The (100) surface of MoFeRhNi in I-4m2 (9.1 Å film) was studied in r²SCAN (remark: doubtful: it includes the strain energy of another functional's geometry), where its surface energy equals 2.77 J m⁻².
Within r²SCAN, a (010) film of IrCo (about 8 Å thick ({0001} on the underlying hexagonal axes), with Ru for the outermost Co) (remark: doubtful) is found to have a density of electronic states g(E) within roughly 0.2 eV on either side of the Fermi level of 1.183 states/eV per atom and a highest spin magnetic moment among all atomic sites of 1.875 μ_B.
Within HSE, CsRb2Ag3BiSb in R3m, no. 160 is found to have an arithmetic mean of the Voigt and Reuss shear moduli of 8.25 GPa, a Hill Young's modulus E_H of 21.19 GPa, an energy relative to the composition-weighted average of CsRb2Ag3Bi2 and CsRb2Ag3Sb2 in their R-3m forms of 0.813 meV atom⁻¹, a ν (Hill average) of 0.283, a polycrystalline longitudinal sound velocity of 2.242 km/s and a polycrystalline shear wave velocity of 1.232 km/s.
A Hg_i^{0} center in Pd5HgAs in P4/mmm, no. 123 (28-atom supercell) was studied in r²SCAN+D3(BJ)-ATM, where its density of electronic states g(E) within roughly 0.4 eV on either side of the Fermi level equals 0.292 states/eV per atom.
An Ag_Ni center in HfNi2Si2 in I4/mmm, no. 139 (1/10 substitution) was studied in r²SCAN-L (remark: doubtful: it includes the strain energy of another functional's geometry), where its substitution energy E_sub equals 2.30 eV.
Ga4AsP2Bi in P-42m, no. 111 was studied in PBEsol+D3, where its average volume per atom equals 23.2 A^3/atom.
A Ga_Sn center (site 2 of 4) in Sn4GeSi7 in P1, no. 1 (1/12 substitution) was studied in HSE, where its density of electronic states g(E) within roughly 0.4 eV on either side of the Fermi level equals 0.045 states/eV per atom.
A (110)-oriented surface of Cd2HgTe3 in Cmc21, no. 36 (13.8 Å thick layer) was studied in GGA-PBEsol, where its surface energy equals 0.19 J m⁻².
A 2D sheet of SnI2O6F2 in P21, no. 4 (thickness 1 layer) was studied in HSE06+D3, where its computed band gap equals 5.06 eV. Experimentally, bulk SnI2O6F2 (P21) has a band gap of 4.08 eV.
Within HISS, the (11-20) surface of Ga5PAs3Sb in R3m (8.1 Å film) is found to have an ionization potential (IP) of 5.53 eV.
Within r²SCAN+rVV10, a V_Cr^{0} center (6-fold site) in KCr3O8 in P-1, no. 2 (36-atom supercell) is found to have a computed energy separation between the highest filled and lowest empty states of 0.133 eV.
The (110) surface of Na2LiCoH6 in Fm-3m (4.9 Å film) was studied in SOGGA (remark: doubtful: it includes the strain energy of another functional's geometry), where its surface energy equals 0.61 J m⁻².
A Hg_Au center in Mg5AuZn2 in I4/mcm, no. 140 (12.5% Hg doping) was studied in r²SCAN, where its density of electronic states g(E) within roughly 0.4 eV on either side of the Fermi level equals 0.299 states/eV per atom.
double perovskite Sr2InNbO6 in P21/c, no. 14 was studied in MACE-MPA-0 (machine-learned potential), where its heat of formation equals -2.73 eV atom⁻¹.
NbW2Mo8 in C2/m was studied in GGA-PBEsol, where its density of electronic states g(E) within roughly 0.4 eV on either side of the Fermi level equals 0.562 states/eV per atom.
A (110)-oriented surface of WMo9 in P4/mmm, no. 123 (4.4 Å thick layer) was studied in HSE12 (remark: doubtful: it includes the strain energy of another functional's geometry), where its surface energy equals 3.25 J m⁻².
The (001) surface of LaFeF6 in Fm-3m (12.8 Å film) was studied in HSE12, where its highest spin magnetic moment among all atomic sites equals 4.416 μ_B.
Y3Au3Ag3In2Ga in Imm2, no. 44 was studied in WC (remark: doubtful: it includes the strain energy of another functional's geometry), where its heat of formation equals -0.58 eV atom⁻¹.
Within HSE, a V_Ta^{0} center (site 3 of 3) in Ta5Cr in Cmmm, no. 65 (Ta-rich case, periodic cell with 24 atoms) (remark: doubtful: it includes the strain energy of another functional's geometry) is found to have an E_form of 3.06 eV.
Within PET-OMat-S (machine-learned potential), WMo4Si3 in I4/mcm, no. 140 is found to have a stiffness matrix element C44 of 98.76 GPa, a ν (Hill average) of 0.278, a polycrystalline longitudinal sound velocity of 6.546 km/s, a polycrystalline shear wave velocity of 3.632 km/s and a Debye temperature (elastic) of 494.2 K.
Sc2LiAgSe4 in Ima2, no. 46 was studied in r²SCAN, where its conduction-band effective mass equals 0.68 m0.
A (100)-oriented surface of NpOS in P4/nmm, no. 129 (9.4 Å thick layer) was studied in PBEsol+SOC (remark: doubtful: the cells may be in different spin or electronic states, so their differences needn't come from the stated change), where its surface energy equals 1.00 J m⁻².
Within SCAN, a V_Cd^{0} center in CsMg3CdAs3 in Pmm2, no. 25 (32-atom supercell, referenced to the pure elements) (remark: doubtful: it includes the strain energy of another functional's geometry) is found to have an E_form of 2.23 eV.
A H_i^{0} center in Y8As3PS3 in R-3m, no. 166 (30-atom supercell, referenced to the pure elements) was studied in DFT-LDA (remark: doubtful: it includes the strain energy of another functional's geometry), where its E_form equals -0.84 eV.